Computed values

GaPSe$_3$Te [P1, #1], Si replacing Ga (Si$_{\mathrm{Ga}}$), 1/6 substitution / r2SCAN / lattice constant a 5.939 Å / lattice parameter b 6.112 Å / cell parameter along the c axis 6.249 Å / average distance from the dopant site to its 4 nearest neighbors 2.355 Å / relative change in volume per atom -0.605 %
As$_3$GeRh$_6$Sr [P$\bar{6}$m2, #187], neutral antisite As on the Rh sublattice (As$_{\mathrm{Rh}}$) (12-fold site), pure-element reservoirs, 33-atom supercell / BEEF-vdW (remark: doubtful: it includes the strain energy of another functional's geometry) / E$_{form}$ 2.4 eV
n = 2 Ruddlesden–Popper O$_7$Sr$_3$Ti$_2$, Au replacing Ti (Au$_{\mathrm{Ti}}$), 1/8 substitution / AK13 (remark: doubtful) / total spin magnetic moment of the cell 0.111 μB / highest spin moment of any atom 0.051 μB
Nb3W3Al2 [R32] / PBEsol / electronic density of states near the Fermi level (within about 0.4 eV) 0.949 states/eV per atom
Sr2LaYO8 [Cm] / SevenNet-l3i5 (machine-learned potential) / volume 16 A^3/atom
hexagonal PdTe, (10$\bar{1}$0)-oriented surface, 10.8 Å thick film / PBEsol / surface energy σ 0.6 J/m2
zircon-type O$_4$TbV / HISS / computed energy band gap 4.3 eV
Au2Ag3 [Immm], (001) surface, 14.3 Å film / v2-sregTM / computed energy band gap 0.0 eV
AgHfZn [P4/nmm, #129], (001)-oriented surface, 10.7 Å thick film / PBEsol / computed energy band gap 0.0 eV
AlNiS$_7$Y$_3$ [P6$_3$, #173], P replacing S (P$_{\mathrm{S}}$) (site 3 of 3), 1/14 substitution / HSE06 / computed highest occupied to lowest unoccupied eigenvalue gap 1.298 eV / total spin magnetic moment of the cell 3 μB / highest spin moment of any atom 1.380 μB
Nb$_2$PdSe$_6$ [C2/m, #12], neutral native Nb interstitial (Nb$_{\mathrm{i}}$), 27-atom host supercell / TASK / electronic density of states near the Fermi level (within about 0.4 eV) 0.278 states/eV per atom
Mo3Ni2N [P4132], C substituting for N, 1 in 4 / HSE06 (remark: doubtful: the average over energy may be far from the value at the Fermi level itself, and can even change the other way) / electronic density of states near the Fermi level (within about 0.4 eV) 0.472 states/eV per atom
Ag$_2$Au$_3$In [P$\bar{6}$m2, #187] / HSE12s / computed energy band gap 0.0 eV
Ni$_3$Sr$_2$ [P$\bar{3}$m1, #164], (11$\bar{2}$0)-oriented surface, 8.1 Å thick film / r2SCAN / average nearest-neighbor distance 2.475 Å / film thickness (nucleus to nucleus) 6.471 Å / closest atom–atom distance 2.298 Å
ordered CoNiGe$_{0.5}$Si$_{1.5}$ [Fmm2, #42], (110)-oriented surface, 4.4 Å thick film / PBEsol / electron work function 5.0 eV
CaZnSbH [R3m], (11-20) surface, 8.6 Å film / HSE06 / computed energy band gap 1.9 eV
Re2SSe3 [P-1], sheet, 2 layers / optB88-vdW / ionization potential 5.4 eV
MgPb4S4Se [C2/m] / LDA / computed width of the largest electronic gap close to E$_F$ 0.565 eV / computed highest occupied to lowest unoccupied eigenvalue gap 0.565 eV
CoTi$_4$Zn$_3$ [P4/mmm, #123] / PBEsol / electronic density of states near the Fermi level (within about 0.4 eV) 0.912 states/eV per atom
Al$_2$Fe$_3$Si$_3$ [P$\bar{1}$, #2], Ge replacing Si (Ge$_{\mathrm{Si}}$) (6-fold site), 1/12 substitution / r2SCAN / computed width of the largest electronic gap close to E$_F$ 0.407 eV / computed highest occupied to lowest unoccupied eigenvalue gap 0.407 eV [observed: undoped Al2Fe3Si3 (P-1): band gap 0.18 eV (polycrystal, Arrhenius plot of resistivity)]
Cu$_8$In [I4/mmm, #139], (100)-oriented surface, 7.8 Å thick film / BEEF-vdW (remark: doubtful: it includes the strain energy of another functional's geometry) / surface energy σ 1.3 J/m2
AgCrSrTe$_3$ [P2$_1$/m, #11] / LDA / net spin moment 0.5 μ_B/atom
LuO$_4$Y [Cm, #8] / MACE-MPA-0 (machine-learned potential) / softest optical mode frequency at q = 0 (negative if unstable) 105.3 cm^-1
ScZn2 [P63/mmc], In substituting for Zn (6-fold site), 1 in 24 / AM05 (remark: doubtful: it includes the strain energy of another functional's geometry) / substitutional energy 0.1 eV